Computed values

When rhombohedral rubidium lutetium sulfide (RbLuS$_{2}$) (R$\bar{3}$m) is calculated with PET-MAD-S 1.6 (machine-learned potential), the volume is 26.0 Å³/atom. In experiments on it, the volume is 26.25 Å³/atom (293 K, diffraction).
When HfTiRu2O8 (P2/m) is calculated with PET-MAD-S 1.6 (machine-learned potential), the isotropic shear modulus μ (Hill approximation) is 92.19 GPa, the Hill-averaged Young's modulus is 242.4 GPa, the Hill-averaged Poisson ratio is 0.315, the polycrystalline longitudinal sound velocity is 6.996 km s⁻¹, the isotropic aggregate V$_{S}$ is 3.637 km s⁻¹ and the Debye temperature derived from elastic moduli is 544.1 K.
When orthorhombic zirconium oxide (ZrO$_{2}$) (Pbcn) (same cell size and shape as TiO$_{2}$) is calculated with B3LYP, the calculated VBM–CBM gap is 6.06 eV. As measured, unstrained ZrO2 (phase not stated) has a band gap of 5.8 eV (indirect).
When Ta6Co7 (R-3m) is calculated with EAM (force field), the lowest zone-center optical phonon frequency (negative if imaginary) is 50.89 cm⁻¹.
We ran GGA-PBEsol on tetragonal barium aluminum tantalum oxide (Ba$_{2}$AlTaO$_{6}$) (P4/mmm) (remark: without LO-TO splitting) and found that its top zone-centre optical mode is 711 cm⁻¹.
We ran SevenNet-0 (machine-learned potential) on hexagonal NbSiC$_{2}$ (P6$_{3}$mc) (remark: doubtful: it relaxed to a cell whose proportions differ from the given one's by over 8%; without LO-TO splitting) and found that its top zone-centre optical mode is 782 cm⁻¹.
We ran r²SCAN on w-BN (-1.5% [0001] uniaxial strain) and found that its effective mass of electrons is 0.40 m_0.
We ran HSE06@PBE on an ultrathin sheet of MoW$_{3}$Se$_{6}$Te$_{2}$ (ε$_{yy}$ = +2%, other strain components zero, y in-plane and ⊥ shortest lattice vector) and found that its calculated VBM–CBM gap is 1.80 eV.